SnSiO4 [Cmmm], Bi substituting for Sn, under +2% of biaxial strain in the (001) plane ({001} on the underlying tetragonal axes), 1 in 4 | PBEsol | lattice constant a: 6.400 Å | lattice constant b: 6.564 Å | lattice constant c: 2.977 Å | mean distance from the doped site to its 6 nearest neighbours: 2.171 Å | change in volume per atom: 1.968 %
TiZr2N3 [P-3m1] | PBE | density of states within about 0.2 eV of the Fermi level: 0.357 states/eV per atom
Hf3TaSe8 [C2/m], two-dimensional crystal, 2 layers | PBE+D3(BJ) | density of states within about 0.2 eV of the Fermi level: 0.290 states/eV per atom
Ti2N2O [Cmc21] | PBEsol | static permittivity: 11.7
ordered Hf0.5Zr0.5C(11-20) surface [P-6m2], 6.7 Å film | r²SCAN | density of states within about 0.2 eV of the Fermi level: 0.453 states/eV per atom
AgBiCl4, sheet | PBEsol+D3(BJ) | calculated band gap: 1.45 eV
Sb2SSeTe [R3m] | r2SCAN+D4 (remark: doubtful: it includes the strain energy of another functional's geometry) | energy of formation: -0.22 eV per atom
ordered WS0.5Se1.5 [P2/m], two-dimensional crystal, 1 layer | revPBE (remark: doubtful) | electron affinity: 3.48 eV
wurtzite magnesium oxide | SevenNet-0 (machine-learned potential) | volume: 12.2 Å³ per atom [measured: MgO (Fm-3m): volume = 9.35 Å³/atom (300 K, diffraction)]
perovskite rubidium manganese fluoride, V_Rb⁰, 30-atom cell | PBE (remark: doubtful) | net spin moment of the cell: 0.004 μB | largest spin moment on one atom: 4.048 μB
tetragonal WSi2 [I4/mmm], (001) surface, 7.8 Å film | PBEsol | mean distance to the nearest neighbour: 2.552 Å | distance between the film's outermost nuclei: 6.367 Å | shortest distance between two atoms: 2.550 Å
BiSbSeTe2 [R3m] | PBE+D3(BJ) (remark: doubtful: the gap is so narrow that the bands may be inverted) | hole mass (harmonic mean over directions): 0.088 m_e
LaI (lanthanum monoiodide) [P63/mmc], (11-20) surface plane, 6.0 Å film | r2SCAN+rVV10 | density of states within about 0.2 eV of the Fermi level: 1.052 states/eV per atom
ZrCoNiSi2 [I-4m2] | MACE-MPA-0 (machine-learned potential) | volume: 13.6 Å³ per atom
PbZnS2 [R3m], (11-20) surface, 5.8 Å film | r²SCAN | calculated smallest direct gap: 2.238 eV
delta′-dititanium nitride [I41/amd], O_N, 1 in 10 | PBEsol | substitution energy: -1.42 eV
CoFe [R-3m], Al substituting for Fe, 1 in 16 | PBEsol | lattice constant a: 2.494 Å | lattice constant c: 12.08 Å | mean distance from the doped site to its 12 nearest neighbours: 2.504 Å | change in volume per atom: 0.086 %
shandite-type Pd3Pb2S2, Pd_Pb⁰ (6-fold site), 28-atom cell, from the pure elements | MACE-MPA-0 (machine-learned potential) | defect formation energy: 1.53 eV
Fe3Rh3SiGe2 [P-6] | PBEsol | volume: 13.6 Å³ per atom
ordered ZnS0.5Se0.5 [R3m] | PBE | energy of formation: -0.74 eV per atom
beta-silicon nitride | PET-MAD-S 1.6 (machine-learned potential) | volume: 10.4 Å³ per atom [measured: volume = 10.40 Å³/atom (295 K, diffraction)]
silicon-I(111) surface, 9.4 Å film, hydrogen-capped | WC | electron affinity: 3.59 eV
InAl2GaO6 [R3] | PBE | shear modulus (Hill average): 100.9 GPa | Young's modulus (Hill average): 257.5 GPa | elastic constant C11: 370.2 GPa | elastic constant C12: 151.7 GPa | elastic constant C13: 97.23 GPa | elastic constant C33: 308.3 GPa
Fe3NiB2(110) surface [Fmm2], 7.2 Å film | PBEsol | density of states within about 0.2 eV of the Fermi level: 0.685 states/eV per atom | spin polarisation near the Fermi level: -32.37 % | largest spin moment on one atom: 2.639 μB
TaMoCN(11-20) surface [P-6m2], 5.8 Å film | r²SCAN | work function: 3.86 eV
cubic strontium titanate, Ba_Sr, 1 in 8 | TPSS | calculated widest gap near the Fermi level: 1.907 eV | calculated gap between filled and empty levels: 1.907 eV [measured: undoped SrTiO3 (perovskite, Pm-3m): band gap = 3.3 eV]
face-centered cubic gold | SevenNet-l3i5 (machine-learned potential) | bulk modulus: 139 GPa [measured: bulk modulus = 173.5 GPa (single crystal, from literature single-crystal elastic constants)]
ordered InSb0.25P0.75 [P-43m], S_P, 1 in 12 | LDA (remark: doubtful: it includes the strain energy of another functional's geometry) | substitution energy: -0.40 eV
In3AlGa2Zn3O12 [Cm] | PBE+D3 (remark: doubtful: it includes the strain energy of another functional's geometry) | energy of mixing from InGaZnO4 and InAlZnO4 in the R3m structure: -1.993 meV/atom
PtPdGeSi [P21/m], (010) surface, 7.2 Å film | PBE | mean distance to the nearest neighbour: 2.416 Å | distance between the film's outermost nuclei: 5.621 Å | shortest distance between two atoms: 2.357 Å
SnO (tin monoxide) [Pmn21], two-dimensional crystal, 4 layers | rVV10 | ionization potential: 5.09 eV [measured: SnO (P4/nmm): ionisation energy = 4.65 eV (film, p-type, measured in air, photoelectron spectroscopy in air)]
TaIrO4 [Pmn21], vanadium dopant on a Ta site, 1 in 4 | HSE03 | net spin moment of the cell: 2 μB | largest spin moment on one atom: 1.440 μB